Simulation summary

orthorhombic manganese monophosphide by PBE → mean atomic volume 12.0 Å³/atom; vs observed: volume = 12.34 Å³/atom (diffraction)
Al2AsSb (R3m, #160), neutral H_i, 28-atom cell, from the pure elements by PBE (remark: doubtful: it includes the strain energy of another functional's geometry) → formation enthalpy 1.05 eV
Sn3SiGe4 (P3m1, #156) by PBE → unit-cell parameter a 4.280 Å, c-axis length 14.07 Å
calcium pernitride (I4/mmm, #139), neutral H_i, 24-atom cell by r2SCAN+D3(BJ) → mean density of states in a window of roughly ±0.4 eV centred on EF 0.438 states/eV per atom
Sn2GeSi7 (Imm2), neutral Si vacancy (site 4 of 7), 30-atom cell, from the pure elements by PBEsol → formation enthalpy 1.68 eV
MnSnGe(100) surface (P4/nmm, #129), 10.8 Å film by LDA (remark: not the ground state; doubtful: it includes the strain energy of another functional's geometry) → surface energy 0.99 J m-2
BiSeI (Pnma), (010) surface, 8.5 Å film by PBEsol → surface energy 0.31 J m-2
Al2TeSe (R3m), sheet, 2 layers by PBE+D3(BJ) → energy of cleavage 0.27 J m-2
HfZrTiN3 (Imm2) by PET-OMat-S (machine-learned potential) → mean atomic volume 11.2 Å³/atom
Ga2Al2N3Sb (Pm, #6), neutral Va_Ga (next to 1 N), 32-atom cell, from the pure elements by r²SCAN → formation enthalpy 0.79 eV
TiNiSi(001) surface (P4/nmm, #129), 6.2 Å film by PBEsol → computed band gap Eg 0.00 eV
TaWN2 (P-6m2, #187) by PBE → mean atomic volume 10.6 Å³/atom
dicobalt phosphide (I4/mmm, #139), neutral Va_Co, under +1.5% of biaxial strain in the (001) plane, 24-atom cell, Co-rich by PET-OMat-S (machine-learned potential) → formation enthalpy 1.38 eV
CV2, (10-10) film, about 10 Å thick, with Nb for the outermost V by PBEsol → magnetization M 0.01 μB per atom
lithium metagermanate (Cmc2_1, #36) by PBEsol → unit-cell parameter a 9.616 Å, b 5.464 Å, c-axis length 4.852 Å, ρ_calc 3.505 g/cm^3, average nearest-neighbour interatomic distance 1.809 Å, mean bond length at the Ge site for 4-fold coordination 1.776 Å; vs observed: a = 9.634, b = 5.481, c = 4.843 Å (diffraction, on the paper's own axes), density = 3.5 g/cm³ (single crystal, 293 K, ultrasonic velocity)
Zr2IrAuSn2 (R3m, #160), Fe_Ir, 1 in 4 by PBEsol → computed largest energy gap near the Fermi level 0.907 eV, computed energy gap between occupied and unoccupied states 0.000 eV
RbGeCl3 (P21/m), (100) surface, 5.5 Å film by PET-OMAD-S (machine-learned potential) → surface energy 0.09 J m-2
Al2Pd3 (I4/mmm), (110) surface, 8.7 Å film by PBE → average nearest-neighbour interatomic distance 2.528 Å, geometric slab thickness excluding atomic radii 6.603 Å, shortest interatomic distance d_min 2.460 Å
SnSi4C5 (P3m1), neutral Si vacancy (site 2 of 4), 40-atom cell, from the pure elements by SCAN (remark: doubtful: it includes the strain energy of another functional's geometry) → formation enthalpy 6.92 eV
In8AlGa3P12 (P1, #1) by r²SCAN (remark: doubtful: it includes the strain energy of another functional's geometry) → alloy formation enthalpy from the Cm parent compounds In2GaP3 and In2AlP3 0.131 meV/atom
Cd2ZnTe3(11-20) surface (P3m1, #156), 4.6 Å film by HSE06@PBE → valence band maximum below the vacuum level 5.90 eV
rock-salt ZrC (Fm-3m), neutral C vacancy, 32-atom cell, C-rich by PET-MAD-S 1.6 (machine-learned potential) → formation enthalpy 1.00 eV
Sn2SiGe3(11-20) surface (P3m1, #156), 6.3 Å film, hydrogen-capped by r²SCAN → valence band maximum below the vacuum level 4.80 eV
SnO (Pmn21), sheet, 2 layers by PBE+D3(BJ) → average nearest-neighbour interatomic distance 2.152 Å, vertical distance between the top and bottom atoms 8.463 Å, average interlayer spacing 5.772 Å